{"compound": "trigonal Ti₂CrN₃", "space_group": "#164", "method": "DFT (PBEsol)", "net spin moment [μ_B/atom]": 0.32}
{"compound": "cubic Na₃In", "space_group": "#225", "method": "DFT-LDA", "density of states within about 0.2 eV of the Fermi energy [states/eV per atom]": 0.540, "mean carrier speed at the Fermi energy [10⁵ m/s]": 6.610}
{"compound": "orthorhombic ordered Mg₀.₄Hg₀.₆Te", "space_group": "#44", "method": "DFT (PBEsol)", "density ρ [g/cc]": 6.289, "mean NN distance [Å]": 2.795, "lattice constant a [Å]": 4.603, "b-axis length [Å]": 22.95, "lattice parameter c [Å]": 6.442, "avg. NN distance at the Hg site (4 neighbors) [Å]": 2.819}
{"compound": "trigonal Ta₆CN₂", "space_group": "#149", "method": "rSCAN", "calculated Eg [eV]": 0.00}
{"compound": "In4Se3S", "space_group": "P3m1", "system": "+2.4% biaxial strain in the (0001) plane", "method": "PET-OMat-S+D3(BJ) (machine-learned potential)", "average volume per atom [Å³/atom]": 29.4}
{"compound": "trigonal Al₂NP", "space_group": "#156", "system": "under biaxial strain of -2% in the (0001) plane", "method": "B3LYP", "calculated Eg [eV]": 0.75}
{"compound": "trigonal ordered InTe₀.₂₅Se₀.₅S₀.₂₅", "space_group": "#156", "method": "PBE+D3(BJ)", "remark": "doubtful: the gap is so narrow that the bands may be inverted", "hole effective mass (harmonic mean over directions) [m_e]": 0.081}
{"compound": "cubic HfPtSi", "space_group": "#216", "system": "+2% (110) biaxial strain, out-of-plane dimension fixed", "method": "DFT (PBE)", "mean NN distance [Å]": 2.660, "minimum first-shell distance around Hf [Å]": 2.669, "d_max from Hf to its first coordination shell [Å]": 2.681}
{"compound": "trigonal RuNi₂Si₆", "space_group": "#164", "method": "SevenNet-0 (machine-learned potential)", "formation energy [eV per atom]": -0.40}
{"compound": "trigonal GeSc₄Te₇", "space_group": "#164", "system": "under biaxial strain of -0.8% in the (0001) plane", "method": "LAK", "electron effective mass m* [m_e]": 0.63}
{"compound": "cubic AuCu₂Pt", "space_group": "#216", "method": "DFT (PBE)", "formation energy [eV per atom]": 0.01}
{"compound": "RbAgF3", "space_group": "Pm-3m", "system": "+1% uniaxial strain along [111]", "method": "DFT-LDA", "minimum optical phonon frequency ω_min at the Γ point (imaginary modes negative) [cm^-1]": 70.69}
{"compound": "hexagonal ordered Sn₁.₅Ge₁.₅N₄", "space_group": "#174", "method": "HSE06@PBE", "calculated minimum direct band gap [eV]": 1.739}
{"compound": "tetragonal BaMnSb₂", "space_group": "#139", "method": "optB86b-vdW", "net spin moment [μ_B/atom]": 0.00}
{"compound": "trigonal ordered ZnS₀.₅Se₀.₅", "space_group": "#156", "system": "-3.6% (0001) biaxial strain, out-of-plane dimension fixed", "method": "DFT (PBEsol)", "mean NN distance [Å]": 2.296, "minimum first-shell distance around Se [Å]": 2.356, "d_max from Se to its first coordination shell [Å]": 2.396}
{"compound": "FeO", "space_group": "Fm-3m", "system": "+1.6% biaxial strain in the (111) plane", "method": "MACE-MPA-0 (machine-learned potential)", "average volume per atom [Å³/atom]": 11.3, "lab value": "unstrained FeO (Fm-3m): volume = 10.12 Å³/atom (298 K, diffraction)"}
{"compound": "orthorhombic ordered Hf₀.₅Zr₀.₅SiO₄", "space_group": "#21", "system": "+0.5% strain applied along the [100] axis", "method": "HSE06@PBE", "calculated minimum direct band gap [eV]": 5.488}
{"compound": "tetragonal NaMgBi", "space_group": "#129", "method": "DFT (PBEsol)", "G_VRH [GPa]": 14.04, "Hill-averaged Young's modulus [GPa]": 35.68, "elastic stiffness c11 [GPa]": 59.94, "elastic stiffness c12 [GPa]": 6.63, "elastic stiffness c13 [GPa]": 13.59}
{"compound": "rock salt YS", "method": "PET-MAD-S 1.6 (machine-learned potential)", "average volume per atom [Å³/atom]": 21.2, "lab value": "volume = 20.65 Å³/atom (diffraction)"}
{"compound": "trigonal GaBPSb", "space_group": "#156", "system": "under biaxial strain of +0.8% in the (101̄0) plane", "method": "DFT-LDA", "remark": "without LO-TO splitting", "maximum zone-center phonon frequency (no LO-TO splitting) [cm^-1]": 665}
{"compound": "ordered WTe₁.₅S₀.₅", "system": "freestanding sheet", "method": "HSE06@PBE", "calculated minimum direct band gap [eV]": 1.670}
{"compound": "InTe", "system": "freestanding sheet, in-plane εxx = εyy = -1%", "method": "PW91", "minimum optical phonon frequency ω_min at the Γ point (imaginary modes negative) [cm^-1]": 27.14}
{"compound": "zinc blende GaAs", "space_group": "#216", "method": "GW (G₀W₀@PBE)", "calculated minimum direct band gap [eV]": 0.941, "lab value": "band gap = 1.42 eV (300 K, bulk)"}
{"compound": "2H-CuAlO2", "space_group": "P63/mmc", "system": "-4.5% uniaxial strain along [0001]", "method": "rigid-ion Morse (force field)", "average volume per atom [Å³/atom]": 9.6, "lab value": "unstrained CuAlO2 (P63/mmc): volume = 9.99 Å³/atom (diffraction)"}
{"compound": "trigonal HfZr₂CN₂", "space_group": "#156", "method": "MACE-MPA-0 (machine-learned potential)", "minimum optical phonon frequency ω_min at the Γ point (imaginary modes negative) [cm^-1]": 106.5}
{"compound": "In3Al2GaSb3As3", "space_group": "Cm", "method": "DFT (PBE)", "average volume per atom [Å³/atom]": 30.1}
{"compound": "tetragonal CdSnO₂", "space_group": "#99", "method": "PBE+D3(BJ)", "density ρ [g/cc]": 6.543, "mean NN distance [Å]": 2.214, "lattice constant a [Å]": 3.951, "avg. NN distance at the Cd site (4 neighbors) [Å]": 2.239}
{"compound": "rutile WO2", "space_group": "P42/mnm", "method": "DFT (PBEsol)", "elastic stiffness c33 [GPa]": 542.8, "elastic stiffness c44 [GPa]": 156.0, "ν (Hill average)": 0.284}
{"compound": "CsInO2", "space_group": "P63/mmc", "method": "DFT (PBEsol)", "hole effective mass (harmonic mean over directions) [m_e]": 0.833}
{"compound": "rhombohedral CaCN₂", "space_group": "#166", "system": "under biaxial strain of -1% in the (0001) plane", "method": "r2SCAN meta-GGA", "hole effective mass (harmonic mean over directions) [m_e]": 0.858, "energy relative to the unstrained structure [meV atom⁻¹]": 1.007, "mean biaxial stress (tension positive) [GPa]": -1.146}
{"compound": "MoReSe₄", "system": "freestanding sheet", "method": "DFT (PBEsol)", "vacuum work function [eV]": 4.34}
{"compound": "TiCrC", "space_group": "P3m1", "method": "DFT-LDA", "remark": "doubtful: it includes the strain energy of another functional's geometry", "formation energy [eV per atom]": -0.38}